Calculated properties

Formula & Space group & Case & Method & Remark & Volume [Å³ per atom] & experiment \\
\hline
Li₂ScAsS₄ & #12 & - & MS2 & - & 17.8 & - \\
Cs2ZnBr4 & Pnma & - & DFT (PBE) & - & 41.3 & volume 38.24 Å³/atom (diffraction) \\
CuSbS2 & P3m1 & - & PET-OMat-S (machine-learned potential) & - & 22.5 & CuSbS2 (Pnma): volume 20.70 Å³/atom (diffraction) \\
PbGeCSi & #156 & (0001) biaxial strain, ε = -1.2% & DFT (PBEsol) & - & 19.4 & - \\
LaSiGeTaO8 & I-4m2 & -0.75% biaxial strain in the (100) plane & DFT (PBE) & - & 12.5 & - \\
Li₃SrAlTe₄ & #215 & - & r2SCAN meta-GGA & - & 31.6 & - \\
AgAl & #65 & - & EAM (force field) & doubtful: it relaxed to a cell whose proportions differ from the given one's by over 8% & 17.3 & AgAl (R-3m): volume 17.18 Å³/atom (diffraction) \\
15R-ZnS & - & -1% strain applied along the [11̄00] axis & DFT (PBE) & - & 20.1 & unstrained ZnS (15-layer polytype, R3m): volume 19.85 Å³/atom (diffraction) \\
cubic SrTiO₃ & #221 & - & DFT (PBEsol) & - & 11.8 & volume 11.91 Å³/atom (diffraction) \\
TaW₃Mo₂N₆ & #156 & - & DFT (PBEsol) & - & 10.1 & - \\
ordered W₀.₅Mo₀.₅S₂ & #187 & (0001) biaxial strain, ε = -1.5% & GFN1-xTB (tight binding) & doubtful: it relaxed to a cell whose proportions differ from the given one's by over 8% & 16.9 & - \\
ScInAlN3 & Imm2 & - & PET-OMat-S (machine-learned potential) & - & 11.1 & - \\
ordered Hf₀.₅Ti₀.₅Si₂ & #38 & +0.75% strain applied along the [100] axis & DFT (PBE) & - & 15.4 & - \\
BaCaZr₂O₆ & #225 & - & rigid-ion Morse (force field) & - & 14.4 & - \\
AgTlSe₂ & #156 & - & DFT (PBEsol) & - & 28.5 & AgTlSe2 (P-31m): volume 28.01 Å³/atom (diffraction) \\
Ca₂MnGe₃ & #58 & - & DFT (PBE) & - & 21.8 & - \\